DFT results

compound	space group	system	method	volume [Å³/atom]	lab value
NaO3	P21	-1% uniaxial strain along [001]	DFT-r2SCAN	13.0	unstrained NaO3 (Imm2): volume 13.33 Å³/atom (diffraction)